{"formula": "TeO3 (tellurium trioxide)", "sg": "R-3c, no. 167", "case": "Zr at the Te position, 1 in 8", "xc": "vdW-DF-cx", "calculated largest gap near E_F [eV]": 1.526, "calculated occupied-unoccupied gap [eV]": 0.000, "measured": "undoped TeO3 (VF3-type rhombohedral (phase I, beta-TeO3), R-3c): band gap 3.25 eV (powder)"}
{"formula": "InGa5P3As3", "sg": "Pmm2, no. 25", "xc": "HSE06 hybrid DFT", "calculated largest gap near E_F [eV]": 1.663, "calculated occupied-unoccupied gap [eV]": 1.663}
{"formula": "Mg2Cd3S5", "sg": "R3m, no. 160", "case": "neutral S-site vacancy (site 4 of 5), 30-atom cell", "xc": "r²SCAN+rVV10", "calculated largest gap near E_F [eV]": 2.039, "calculated occupied-unoccupied gap [eV]": 2.039}
{"formula": "CdZnS2", "sg": "P-4m2, no. 115", "case": "neutral native S interstitial, 32-atom cell", "xc": "DD-RSH-CAM", "calculated largest gap near E_F [eV]": 2.752, "calculated occupied-unoccupied gap [eV]": 2.752}
{"formula": "cubic STO", "case": "neutral Ti antisite on the Sr site, 40-atom cell", "xc": "sX-LDA", "remark": "doubtful: the cell's symmetry or starting geometry may have kept it from a lower structure", "calculated largest gap near E_F [eV]": 1.985, "calculated occupied-unoccupied gap [eV]": 1.985, "net spin magnetization integrated over the cell [μB]": 2, "largest atomic spin magnetic moment [μB]": 1.762, "measured": "undoped SrTiO3 (perovskite, Pm-3m): band gap 3.3 eV"}
{"formula": "BaZn2O3", "sg": "Immm, no. 71", "case": "In at the Zn position, 5.56% In", "xc": "HSE06 hybrid DFT", "calculated largest gap near E_F [eV]": 2.797, "calculated occupied-unoccupied gap [eV]": 0.000}
{"formula": "Ba2In2O5", "sg": "C2/m", "case": "K substituting for Ba, 12.5% K", "xc": "HISS", "calculated largest gap near E_F [eV]": 3.116, "calculated occupied-unoccupied gap [eV]": 3.116, "net spin magnetization integrated over the cell [μB]": 1, "largest atomic spin magnetic moment [μB]": 0.676, "measured": "Ba2In2O5 (Ima2): optical gap 2.94 eV (at an unstated temperature, by diffuse reflectance spectroscopy, on a polycrystal)"}
{"formula": "Cd4S3Se", "sg": "R3m, no. 160", "case": "Zn at the Cd position (site 1 of 8), 1 in 24", "xc": "DFT (PBEsol)", "calculated largest gap near E_F [eV]": 0.611, "calculated occupied-unoccupied gap [eV]": 0.611}
{"formula": "α-CuP2O4H4", "case": "Si at the P position, 25% Si", "xc": "SCAN0", "remark": "doubtful", "calculated largest gap near E_F [eV]": 3.205}
{"formula": "HgZn4S5", "sg": "I-4, no. 82", "xc": "DD-r²SCANH", "calculated largest gap near E_F [eV]": 2.980, "calculated occupied-unoccupied gap [eV]": 2.980}
{"formula": "Cd7SSe2Te4", "sg": "Cm, no. 8", "xc": "HSE06 hybrid DFT", "calculated largest gap near E_F [eV]": 1.272, "calculated occupied-unoccupied gap [eV]": 1.272}
{"formula": "Cd2HgTe3", "sg": "P3m1, no. 156", "case": "Mg at the Cd position (site 4 of 4), 1 in 12", "xc": "HISS", "calculated largest gap near E_F [eV]": 1.148, "calculated occupied-unoccupied gap [eV]": 1.148}
{"formula": "β-silylpotassium", "case": "neutral native H interstitial, 40-atom cell", "xc": "DFT (PBEsol)", "remark": "doubtful", "calculated largest gap near E_F [eV]": 0.724}
{"formula": "LiAgGa2Se4", "sg": "I-4, no. 82", "case": "neutral Se antisite on the Ag site, 32-atom cell", "xc": "r2SCAN meta-GGA", "calculated largest gap near E_F [eV]": 0.640, "calculated occupied-unoccupied gap [eV]": 0.640, "measured": "undoped Li0.5Ag0.5GaSe2 (alloy, I-42d): band gap 2.2 eV"}
{"formula": "beta-zinc molybdate", "xc": "DFT-LDA", "calculated largest gap near E_F [eV]": 2.260, "calculated occupied-unoccupied gap [eV]": 2.260, "measured": "optical gap 3.17 eV (at an unstated temperature, by optical absorption, on a powder of microcrystals)"}
{"formula": "Fr2MgS2", "sg": "Ibam", "case": "neutral Fr vacancy, 30-atom cell", "xc": "r²SCAN0", "remark": "doubtful: the k-mesh, or the interpolation on it, may be too coarse", "calculated largest gap near E_F [eV]": 3.361}
{"formula": "RbKMg2H6", "sg": "P4/mmm", "case": "neutral H vacancy (site 2 of 3), 40-atom cell", "xc": "HSE06 hybrid DFT", "calculated largest gap near E_F [eV]": 2.164, "calculated occupied-unoccupied gap [eV]": 0.993, "net spin magnetization integrated over the cell [μB]": 1, "largest atomic spin magnetic moment [μB]": 0.035}
{"formula": "Zn8CS7", "sg": "P3m1", "case": "middle pair", "xc": "HSE06 hybrid DFT", "calculated largest gap near E_F [eV]": 2.964, "calculated occupied-unoccupied gap [eV]": 0.000}
{"formula": "M-type gadolinium tantalate", "case": "Lu at the Ta position, 1 in 4", "xc": "HSE06 hybrid DFT", "calculated largest gap near E_F [eV]": 3.909, "calculated occupied-unoccupied gap [eV]": 1.647, "net spin magnetization integrated over the cell [μB]": 26, "largest atomic spin magnetic moment [μB]": 6.946}
{"formula": "BaCoS2O8", "sg": "C2/m, no. 12", "case": "neutral He interstitial defect, 36-atom cell", "xc": "r²SCAN+rVV10", "calculated largest gap near E_F [eV]": 1.752, "calculated occupied-unoccupied gap [eV]": 1.752}
{"formula": "Cu4In3AlO8", "sg": "C2/m, no. 12", "xc": "DD-RSH-CAM", "calculated largest gap near E_F [eV]": 2.803, "calculated occupied-unoccupied gap [eV]": 2.803}
{"formula": "Ca3ScCoO6", "sg": "R-3c, no. 167", "case": "Sn at the Co position, 1 in 4", "xc": "HSE06 hybrid DFT", "remark": "doubtful", "calculated largest gap near E_F [eV]": 1.313}
{"formula": "V8O19N", "sg": "P1, no. 1", "xc": "HSEsol", "calculated largest gap near E_F [eV]": 2.286, "calculated occupied-unoccupied gap [eV]": 2.286, "largest atomic spin magnetic moment [μB]": 0.584}
{"formula": "magnesium aluminum oxide spinel", "xc": "DFT (PBEsol)", "calculated largest gap near E_F [eV]": 5.204, "calculated occupied-unoccupied gap [eV]": 5.204}
{"formula": "InGa4Te7", "sg": "Pmn21", "case": "neutral Ga vacancy (site 1 of 2), 24-atom cell", "xc": "HSE06 hybrid DFT", "calculated largest gap near E_F [eV]": 0.450, "calculated occupied-unoccupied gap [eV]": 0.000}
{"formula": "Sc2InN3", "sg": "P4/mmm", "xc": "r²SCAN+D3(BJ)-ATM", "calculated largest gap near E_F [eV]": 0.654, "calculated occupied-unoccupied gap [eV]": 0.654}
{"formula": "hexagonal delafossite YCuO2", "case": "Er at the Y position, 1 in 8", "xc": "HSEsol", "remark": "doubtful", "calculated largest gap near E_F [eV]": 4.023, "measured": "undoped YCuO2 (phase not stated): optical gap 3.5 eV"}
{"formula": "Cs2PdH2", "sg": "I4/mmm", "xc": "revPBE0", "calculated largest gap near E_F [eV]": 2.760, "calculated occupied-unoccupied gap [eV]": 2.760}
{"formula": "Hf2TiSiC4", "sg": "P3m1, no. 156", "xc": "HSE03", "calculated largest gap near E_F [eV]": 1.433, "calculated occupied-unoccupied gap [eV]": 1.433}
{"formula": "Mg2V2O7", "sg": "C2/m", "xc": "HSE12s", "calculated largest gap near E_F [eV]": 4.384, "calculated occupied-unoccupied gap [eV]": 4.384}
{"formula": "gamma-TaNO", "case": "Re at the Ta position (next to 3 N and 3 O), 1 in 12", "xc": "HSE06 hybrid DFT", "calculated largest gap near E_F [eV]": 1.866, "calculated occupied-unoccupied gap [eV]": 1.301, "measured": "undoped TaNO (C2/m): band gap 2.03 eV (powder, optical)"}
{"formula": "Cd2ZnS3", "sg": "Cm", "case": "P substituting for S (site 5 of 6), 1 in 18", "xc": "DD-PBE0", "calculated largest gap near E_F [eV]": 1.497, "net spin magnetization integrated over the cell [μB]": 1, "largest atomic spin magnetic moment [μB]": 0.307}